Computed values

crystal  symmetry  case  observed  functional  cell volume per atom [Å^3/atom]
PdHgP4  Pc, no. 7  -  -  PET-MAD-S 1.6 (machine-learned potential)  18.5
CdZnSe2  P3m1  -0.5% biaxial strain in the (0001) plane  -  PBE  26.3
cubic SrNbO3  -  [001] axis strained uniaxially by +2%  unstrained SrNbO3 (Pnma): volume 13.07 Å³/atom (diffraction)  PBE  13.6
FePtPd2Ni4  Pmm2, no. 25  (010) in-plane biaxial strain of -0.5%  -  PET-OMat-S (machine-learned potential)  12.7
AgGaOS  P3m1, no. 156  at 5 gigapascals  -  PBEsol  15.4
MgCdHgSe3  P3m1, no. 156  -  -  LDA  27.2
GaBNP  P-6m2, no. 187  (0001) in-plane biaxial strain of -1.2%  -  CHGNet 0.3.0+D3(BJ) (machine-learned potential)  14.8
CoCuAl2  Cmmm, no. 65  -  -  EAM (force field)  16.5
CdZnS2  P3m1  -  -  PBEsol+D3  21.2
HfZrTiN3  P3m1, no. 156  (0001) in-plane biaxial strain of +1.6%  -  MACE-MPA-0 (machine-learned potential)  11.4
CoFeNi2  P4mm, no. 99  -  -  PBE  11.1
ordered NaAgSe0.5Te0.25S0.25  I4mm, no. 107  [100] axis strained uniaxially by -0.8%  -  LDA  20.5
orthorhombic-II hafnia  -  (100) in-plane biaxial strain of -1.5%  unstrained HfO2 (P21/c): volume 11.53 Å³/atom (diffraction)  PBE  9.8
YSc2InN4  R3m, no. 160  (0001) in-plane biaxial strain of -0.75%  -  PBE  12.6
CrVO3  R3c, no. 161  -  -  PBEsol  9.3
Ag4AsH  R-3m, no. 166  -  -  PBEsol  15.3